{"formula": "hexagonal PmNi3Ge2", "sg": "P6/mmm", "xc": "DFT (r2SCAN)", "remark": "4f moments left out", "magnetic moment [μB per atom]": 0.19}
{"formula": "cubic La2MgPd", "sg": "Fm-3m", "xc": "DFT (r2SCAN)", "magnetic moment [μB per atom]": 0.00}
{"formula": "tetragonal Zr2CN", "sg": "I41/amd", "xc": "DFT (r2SCAN)", "shear modulus μ [GPa]": 184, "Young's modulus [GPa]": 442}
{"formula": "Ag2In2Te3S", "sg": "C2", "xc": "Boltzmann equation in r2SCAN+rVV10", "proportion of κL due to wave-like phonon tunnelling at 300 K (Boltzmann equation, r2SCAN) [%]": 10.36, "max-to-min anisotropy ratio of the phonon thermal conductivity at 300 K from r²SCAN BTE calculations": 1.30, "κ_lat along the lowest-conductivity axis (T = 300 K, BTE, r²SCAN) [W/(m·K)]": 0.72, "mean relative phonon linewidth at 300 K (BTE, r2SCAN) [%]": 5.68, "κl,avg (300 K, phonon BTE, r2SCAN) [W/(m·K)]": 0.85}
{"formula": "orthorhombic Sr4V2O4(Se2O5)(SeO3)4", "sg": "Fdd2", "xc": "r2SCAN, static, by perturbation theory", "largest static nonlinear optical coefficient d for parallel polarisations [pm/V]": 3.88, "powder-averaged static SHG coefficient [pm/V]": 1.83}
{"formula": "TiVO3", "sg": "R-3", "xc": "HSE06, on the structure from r2SCAN+U, of the electrons alone, at long wavelengths", "HSE06 refractive index": 2.780, "HSE06 birefringence": 0.263}
{"formula": "anatase titanium dioxide", "xc": "hybrid DFT (HSE06)", "mean atomic volume [Å³/atom]": 11.3, "expt.": "volume 12.01 Å³/atom (diffraction)"}
{"formula": "tetragonal Ta2WSb", "sg": "P42/mmc", "xc": "r2SCAN+rVV10", "E_f [eV atom⁻¹]": 0.00}